Computed values

| Compound | Symmetry | System | Functional | Remark | Result | measured |
|---|---|---|---|---|---|---|
| Sc₂TeSe | P4/mmm, No. 123 | - | HSE12 | - | cell volume per atom 22.6 Å3/atom | - |
| LiSb3O4F2 | Amm2 | - | PBEsol | without LO-TO splitting | highest optical phonon frequency at Γ 648 cm-1 | - |
| Cs₂RbTl₃I₆ | C2/m, No. 12 | -2.4% isotropic strain within the (001) plane | HSE06 | - | computed E_gap 3.93 eV | - |
| FePd₂PtNi₄ | Pmmm, No. 47 | - | BLYP | - | total magnetic moment per atom 0.81 μ_B/atom | - |
| MnFe₅In₄ | P4/mmm, No. 123 | - | LDA | - | enthalpy of formation 0.25 eV atom⁻¹ | - |
| Zr6GeSb2 | P-62c | - | PET-MAD-S 1.6 (machine-learned potential) | doubtful: a label or description may not fit the structure that was computed | configurational energy relative to the ordered P6̄2m structure containing 50% unlike pairs 78.09 meV atom⁻¹ | - |
| C₄F₆ | R3̄m, No. 166 | +1% isotropic strain within the (0001) plane | r²SCAN+D3(BJ) | - | cell volume per atom 13.9 Å3/atom | - |
| Ta₃VMoC₅ | Cm, No. 8 | - | r2SCAN | - | enthalpy of formation -0.53 eV atom⁻¹ | - |
| silver indium disulfide (AgInS₂) | R3̄m, No. 166 | at p = 16 GPa | vdW-DF2 | - | cell volume per atom 18.7 Å3/atom | AgInS2 (R-3m) at ambient pressure: volume 19.76 Å³/atom (diffraction) |
| VHf₂SSe₅ | Cm, No. 8 | - | optB88-vdW | - | computed E_gap 0.00 eV | - |
| Na9NTe3 | Pm-3m | - | HSE06 | doubtful: it includes the strain energy of another functional's geometry | enthalpy of formation -0.63 eV atom⁻¹ | - |
| WMo₂ReS₈ | - | sheet, -2% uniaxial strain along the shortest lattice vector | r²SCAN+rVV10 | - | work function Φ 4.16 eV | - |
| Cu₂Ag₆In | Immm, No. 71 | - | HSE06 | - | cell volume per atom 17.0 Å3/atom | - |
| Cd6Ni | R-3 | - | HSE06 | - | electronic DOS in a window of about ±0.2 eV centered on the Fermi energy 0.231 states/eV per atom; GH 10.05 GPa; aggregate Young's modulus Y (VRH) 28.72 GPa; elastic stiffness coefficient c11 85.38 GPa; elastic stiffness coefficient c12 57.15 GPa; elastic stiffness coefficient c13 50.79 GPa | - |
| RuCoNi | P3m1, No. 156 | - | v2-sregTM | - | total magnetic moment per atom 0.80 μ_B/atom | - |
| orthoenstatite magnesium metasilicate | - | +1.5% [010]/[001] shear strain | PET-OMat-S (machine-learned potential) | - | energy relative to the unstrained structure 0.515 meV atom⁻¹; τ 1.020 GPa | - |